Calculations on Li2MgAg (P4/mmm, tetragonal) ((1+1) SL) with SevenNet-0 (machine-learned potential) yield a V/N of 18 Å³/atom. With PET-OMat-S (machine-learned potential), we obtain for B1 GdN a V/N of 16 Å³/atom. As measured, it has a volume of 15.62 Å³/atom (diffraction).